formula & symmetry & case & method & remark & result & lab value \\
\hline
AlMn2LaMg & F222 & - & HSE06 & - & density of states within about 0.4 eV of the Fermi level 0.537 states/eV per atom; spin polarisation near the Fermi level 7.51 % & - \\
TiRb2Cl6 & P-3m1 & - & r²SCAN & - & volume 27.5 Å³/atom & TiRb2Cl6 (Fm-3m): volume = 27.13 Å³/atom (diffraction) \\
Al7P4SbAs2 & P1 & - & r²SCAN+SOC & doubtful & mean electron mass 0.32 m_e & - \\
SnB2TiO6 & R-3 & +1.6% biaxial strain parallel to (11-20) & r²SCAN & - & volume 11.4 Å³/atom & - \\
Ni7Mn & Fm-3m & - & LDA & - & density of states within about 0.2 eV of the Fermi level 1.484 states/eV per atom; spin polarisation near the Fermi level -36.84 %; largest spin moment on one atom 2.841 μB & - \\
TiPbLa2O6 & R-3 & - & PBEsol & - & hole mass (harmonic mean over directions) 0.813 m_e; shear modulus (Hill average) 41.91 GPa; Young's modulus (Hill average) 110.8 GPa; elastic constant C11 217.9 GPa; elastic constant C12 109.3 GPa & - \\
SiSn & R-3m & +1% uniaxial strain along [0001] & PBEsol & - & density of states within about 0.2 eV of the Fermi level 0.268 states/eV per atom; mean Fermi velocity 4.937 10⁵ m/s; energy relative to the unstrained cell 0.760 meV/atom; uniaxial stress, positive in tension 0.885 GPa & - \\
CoLu2MgO6 & R-3 & - & vdW-DF & - & net moment 0.10 μB/atom & - \\